Simulation summary

We ran SevenNet-l3i5 (machine-learned potential) on YSc2In2N5 (P1) and found that its transverse speed of sound in a polycrystal is 3.787 km/s and its elastic Debye temperature is 536.3 K.

When zinc blende Sn0.5Ge0.5 is calculated with GFN1-xTB (tight binding), the transverse speed of sound in a polycrystal is 1.996 km/s and the elastic Debye temperature is 219.1 K.

We ran DFT (r2SCAN) on C40 VSi2 and found that its transverse speed of sound in a polycrystal is 5.857 km/s and its elastic Debye temperature is 826.7 K. Experimentally, it has a transverse speed of sound of 5.54 km/s (by ultrasonic measurement) and a Debye temperature of 560 K (calorimetric).

When Cd3MgS2Se2 (Cmm2) is calculated with DFT (PBEsol), the transverse speed of sound in a polycrystal is 1.858 km/s and the elastic Debye temperature is 210.7 K.

We ran PET-MAD-S 1.6 (machine-learned potential) on monoclinic Ti2VCN2 (C2, No. 5) (ordered variant in C2) and found that its transverse speed of sound in a polycrystal is 5.344 km/s and its elastic Debye temperature is 836.0 K.

When Zn2Cd4SeTe5 (Pmm2) is calculated with DFT (PBEsol), the transverse speed of sound in a polycrystal is 1.711 km/s and the elastic Debye temperature is 181.9 K.

We ran PBE+D3 on monoclinic Sn2GeSb (Cm, No. 8) and found that its transverse speed of sound in a polycrystal is 1.742 km/s and its elastic Debye temperature is 195.2 K.

When monoclinic Na3F2Cl (C2/c, No. 15) is calculated with DFT (PBEsol), the transverse speed of sound in a polycrystal is 2.554 km/s and the elastic Debye temperature is 335.2 K.

When willemite-II Si3N4 (I-43d, No. 220) is calculated with CHGNet 0.3.0 (machine-learned potential), the transverse speed of sound in a polycrystal is 6.008 km/s and the elastic Debye temperature is 931.3 K. In the lab, Si3N4 (amorphous) shows a Debye temperature of 985 K. In the lab, Si3N4 (phase not stated) shows a transverse speed of sound of 6000 m/s (ceramic, hot isostatically pressed, acoustic microscopy pulse echo).

When orthorhombic GaAlPSb (Pmm2, No. 25) is calculated with DFT (PBE), the transverse speed of sound in a polycrystal is 2.984 km/s, the elastic Debye temperature is 336.1 K and the hole mass (harmonic mean over directions) is 0.164 m_e.

When tetragonal Ir-Co-Al compound IrCo2Al (P4/mmm, No. 123) is calculated with DFT (PBEsol), the transverse speed of sound in a polycrystal is 3.212 km/s and the elastic Debye temperature is 468.2 K.

We ran revPBE+D3(BJ) on trigonal Al3PAs2 (P3m1, No. 156) and found that its transverse speed of sound in a polycrystal is 3.648 km/s and its elastic Debye temperature is 435.3 K.

We ran DFT (PBEsol) on monoclinic aluminum tin oxide (Al4SnO8) (C2/m, No. 12) and found that its transverse speed of sound in a polycrystal is 4.524 km/s and its elastic Debye temperature is 682.6 K.

When monoclinic PbSi5Ge6 (C2, No. 5) is calculated with GFN1-xTB (tight binding), the transverse speed of sound in a polycrystal is 2.767 km/s and the elastic Debye temperature is 317.0 K.

When monoclinic cadmium mercury fluoride (Cd2HgF6) (C2/m, No. 12) is calculated with SevenNet-0+D3(BJ) (machine-learned potential), the transverse speed of sound in a polycrystal is 1.464 km/s and the elastic Debye temperature is 206.1 K.

When Hg2ZnSe3 (C2) is calculated with DFT (PBE), the transverse speed of sound in a polycrystal is 1.124 km/s and the elastic Debye temperature is 123.4 K.

We ran GFN1-xTB (tight binding) on orthorhombic PbSi2N4 (Imma, No. 74) and found that its transverse speed of sound in a polycrystal is 4.261 km/s and its elastic Debye temperature is 638.0 K.

When orthorhombic ordered GaP0.25As0.75 (Pmm2, No. 25) is calculated with DFT (PBEsol), the transverse speed of sound in a polycrystal is 3.010 km/s and the elastic Debye temperature is 354.7 K.

We ran DFT (PBE) on GaAlN2 (Pmn21) and found that its transverse speed of sound in a polycrystal is 4.917 km/s and its elastic Debye temperature is 726.2 K.

We ran DFT (PBE) on cubic Li-Ga compound LiGa2 (Fm-3m, No. 225) (remark: doubtful) and found that its transverse speed of sound in a polycrystal is 1.167 km/s and its elastic Debye temperature is 150.6 K.

We ran PET-OMat-S (machine-learned potential) on CuPt-ordered In0.5Ga0.5As (R3m, No. 160) and found that its transverse speed of sound in a polycrystal is 2.333 km/s and its elastic Debye temperature is 258.3 K.

We ran DFT (PBE) on tetragonal LaOF and found that its transverse speed of sound in a polycrystal is 2.820 km/s and its elastic Debye temperature is 369.8 K.

When monoclinic aluminum niobium oxide (AlNbO4) (P2_1/c, No. 14) is calculated with DFT (PBEsol), the transverse speed of sound in a polycrystal is 4.130 km/s and the elastic Debye temperature is 653.6 K.

When orthorhombic Nb-Al compound NbAl (Cmmm, No. 65) is calculated with DFT (PBE), the transverse speed of sound in a polycrystal is 3.443 km/s and the elastic Debye temperature is 446.4 K.

We ran DFT (LDA) on orthorhombic Al3PSb2 (Imm2, No. 44) and found that its transverse speed of sound in a polycrystal is 3.079 km/s and its elastic Debye temperature is 347.3 K.

We ran PET-OMat-S (machine-learned potential) on YScIn2N4 (Fmmm) and found that its transverse speed of sound in a polycrystal is 3.703 km/s and its elastic Debye temperature is 519.3 K.

We ran DFT (PBE) on tetragonal magnesium manganese selenide (MgMnSe2) (P-4m2, No. 115) and found that its transverse speed of sound in a polycrystal is 1.979 km/s and its elastic Debye temperature is 224.4 K.

When cubic ordered Ba0.5Sr0.5F2 (Fd-3m, No. 227) is calculated with SevenNet-0+D3(BJ) (machine-learned potential), the transverse speed of sound in a polycrystal is 2.297 km/s and the elastic Debye temperature is 289.6 K.

When InN (F-43m) is calculated with DFT (PBE), the transverse speed of sound in a polycrystal is 2.798 km/s and the elastic Debye temperature is 367.4 K. In experiments on InN (P63mc), the Debye temperature is 660 K (298 K).

We ran BLYP on Al4P3As (R3m) and found that its transverse speed of sound in a polycrystal is 4.306 km/s and its elastic Debye temperature is 502.0 K.

We ran rev-vdW-DF2 on orthorhombic As2Se5 (Fdd2, No. 43) (remark: doubtful: it relaxed to a cell whose proportions differ from the given one's by over 8%) and found that its transverse speed of sound in a polycrystal is 0.833 km/s and its elastic Debye temperature is 89.66 K.

We ran DFT (r2SCAN) on tetragonal gallium aluminum antimonide (GaAl2Sb3) (I-4m2, No. 119) and found that its transverse speed of sound in a polycrystal is 2.682 km/s and its elastic Debye temperature is 287.4 K.